DFT results

[MACE-MPA-0 (machine-learned potential)] S2Zr (space group P42/nmc): volume = 21.0 Å³/atom
[r2SCAN+rVV10] PtS4Ta (space group P2/m) (remark: doubtful: it includes the strain energy of another functional's geometry): energy of formation = -0.76 eV/atom
[r2SCAN meta-GGA] TiTaNb2Co4 (space group Amm2), on the lattice of TiTaNb2Ru4: density of states within about 0.2 eV of the Fermi level = 0.668 states/eV per atom, spin polarisation near the Fermi level = 7.40 %, largest spin moment on one atom = 1.562 μB
[GGA-PBE] S2Ta, 2D slab, both in-plane lattice constants changed by -2% (remark: without LO-TO splitting): top optical phonon = 390 cm-1
[PW91] rock-salt HfN (space group Fm-3m): density of states within about 0.2 eV of the Fermi level = 0.312 states/eV per atom, mean Fermi velocity = 10.65 10⁵ m/s, shear modulus (Hill average) = 157.3 GPa, Young's modulus (Hill average) = 395.4 GPa, elastic constant C11 = 587.3 GPa, elastic constant C12 = 113.1 GPa; vs expt.: shear modulus 174 GPa (rock salt), Young's modulus 411 GPa (rock salt), C11 679 GPa (295 K, neutron scattering), C12 119 GPa (rock salt)
[WC] Ni3PtSi4 (space group Pm), +1.12% [100]/[010] shear strain: density of states within about 0.2 eV of the Fermi level = 0.303 states/eV per atom
[GGA-PBE] Zn (space group P6/mmm): density of states within about 0.2 eV of the Fermi level = 0.308 states/eV per atom, mean Fermi velocity = 12.59 10⁵ m/s
[DFT-LDA] CMo3N3Ti (space group P3m1): volume = 9.6 Å³/atom
[GGA-PBE] NbS8Sn3 (space group R-3m): energy of formation = -0.48 eV/atom
[PET-MAD-S 1.6+D3(BJ) (machine-learned potential)] Au2GaAlS4 (space group I-4), at 3 GPa: volume = 19.9 Å³/atom
[optB88-vdW] HfZrS4, sheet, +2% uniaxial strain in its plane, at right angles to a shortest lattice vector: electron affinity = 5.51 eV
[PET-OMAD-S (machine-learned potential)] MoN2Ti (space group R3m) (remark: without LO-TO splitting): top optical phonon = 822 cm-1
[r2SCAN meta-GGA] FeIr3Sn4 (space group R3), +2.4% isotropic strain within the (0001) plane (remark: not the ground state): density of states at the Fermi level = 0.467 states/eV per atom, spin polarisation near the Fermi level = -42.90 %, largest spin moment on one atom = 2.307 μB
[GGA-PBEsol] Cl3Cu4I (space group P-43m), biaxially strained by -3% in the (111) plane, cell otherwise fixed (remark: without LO-TO splitting): top optical phonon = 293 cm-1
[CHGNet 0.3.0+D3(BJ) (machine-learned potential)] S3Sb2 (space group Pnma), uniaxial [010] strain of -0.75% (remark: without LO-TO splitting): top optical phonon = 240 cm-1
[GGA-PBEsol] rhombohedral LaAlO3 (space group R-3c), +1% biaxial strain in the (0001) plane: volume = 11.0 Å³/atom; vs expt.: unstrained LaAlO3 (R-3c): volume 10.85 Å³/atom (diffraction)
[PET-OMat-S (machine-learned potential)] InMo3Te3 (space group P63/m), -0.5% isotropic strain within the (11-20) plane: energy relative to the unstrained cell = 0.368 meV/atom, mean in-plane stress, positive in tension = -0.469 GPa
[GGA-PBE] Al2Ge3Li2O12Si (space group P1), uniaxial [100] strain of +1.6%: volume = 10.9 Å³/atom
[DFT-LDA] GeBiInTe4, sheet, -1% biaxial strain in its plane (remark: doubtful): electron affinity = 4.75 eV
[SevenNet-l3i5 (machine-learned potential)] Hf5S7Se3 (space group P3m1) (remark: doubtful: it includes the strain energy of another functional's geometry): energy of formation = -1.49 eV/atom
[r2SCAN meta-GGA] N4Si2Zr (space group R3m), +2.4% isotropic strain within the (0001) plane: mean electronic relative permittivity = 6.848, long-wavelength refractive index (mean over directions) = 2.617, birefringence (extraordinary less ordinary index) = 0.102
[DFT-LDA] MoS6Sr2Ti (space group I4/m): density of states within about 0.2 eV of the Fermi level = 0.513 states/eV per atom, largest spin moment on one atom = 0.000 μB
[HSE06 hybrid DFT] BiSb2ScTe6, 2D slab (remark: doubtful): ionization energy = 5.10 eV
[AM05] Ba2F12TaY (space group C222), uniaxial [010] strain of -2% (remark: doubtful): hole mass (harmonic mean over directions) = 6.341 m_e